Calculated properties

Formula & Symmetry & expt. & Functional & Volume [Å³ per atom] \\
\hline
BaCu4O4 & P4/nbm & - & DFT (r2SCAN) & 14.8 \\
Li2PtO2 & Immm & - & hybrid DFT (HSE06) & 10.4 \\
TbMoO4Cl & C2/m & - & r2SCAN+rVV10 & 17.2 \\
Ba2ZnS3 & Pnma & volume = 26.74 Å³/atom (diffraction) & DFT (r2SCAN) & 26.9 \\
HfIr2Zn & Fm-3m & - & DFT (r2SCAN) & 15.4 \\
Nb7Mo5 & P4/mmm & - & DFT (r2SCAN) & 16.9 \\
ordered Cd0.5Zn0.5GeP2 & I-4 & - & DFT (r2SCAN) & 21.2 \\
NaHf3N4 & P63/mmc & - & DFT (r2SCAN) & 12.4 \\
shandite-type Co3In2S2 & - & volume = 15.93 Å³/atom (diffraction) & DFT (r2SCAN) & 15.9 \\
Cu3HfTe4 & Pmc21 & - & rev-vdW-DF2 & 24.5 \\
BiCdSe2Br & Pnma & volume = 27.14 Å³/atom (293 K, diffraction) & HSE06+D3 & 26.1 \\
Mo3Te4 & R-3 & volume = 24.94 Å³/atom (293 K, diffraction) & DFT (r2SCAN) & 26.4 \\
Cu2HgSiTe2Se2 & Fmm2 & - & r2SCANh & 25.2 \\
K2TcBr6 & Fm-3m & - & r2SCAN+rVV10 & 30.2 \\
BiCrTeO6 & P-31c & - & DFT (r2SCAN) & 12.8 \\
Ca4Ni4Ge3 & Cmcm & - & DFT (r2SCAN) & 19.2 \\
Ca3MoO6 & Cmc21 & - & DFT (r2SCAN) & 15.5 \\
alpha′-Ga2S3 & Cc & volume = 21.34 Å³/atom (294 K, diffraction) & DFT (r2SCAN) & 22.0 \\
KNi4P2 & Cmmm & - & DFT (r2SCAN) & 15.7 \\
Ti(SeO3)2 & P21/c & volume = 13.75 Å³/atom (diffraction) & DFT (r2SCAN) & 14.1 \\
ZrSbO4 & P-1 & - & DFT (r2SCAN) & 12.8 \\
Bi2Ge2S5 & P-3m1 & - & optB86b-vdW & 23.3 \\
ScTi2O5 & Cmcm & - & DFT (r2SCAN) & 12.1 \\
MoRhSi & Pnma & - & DFT (r2SCAN) & 13.9 \\
Zn2SiO4 & I-42d & Zn2SiO4 (R-3): volume = 12.52 Å³/atom (diffraction) & r2SCAN+rVV10 & 11.2 \\
Cs5Ga3Se7 & C2/m & volume = 35.97 Å³/atom (diffraction) & r2SCAN+rVV10 & 35.3 \\
La2SnO & P4/nmm & - & hybrid DFT (HSE06) & 26.4 \\
CrCoSi2 & P21 & - & DFT (r2SCAN) & 11.3 \\
Hf3ZnSi3 & C2/m & - & DFT (r2SCAN) & 16.5 \\
W2As3 & C2/m & - & DFT (r2SCAN) & 17.5 \\
BaAl4 & I4/mmm & - & DFT (r2SCAN) & 23.6 \\
CoNiAs2 & P-3m1 & - & DFT (r2SCAN) & 13.8 \\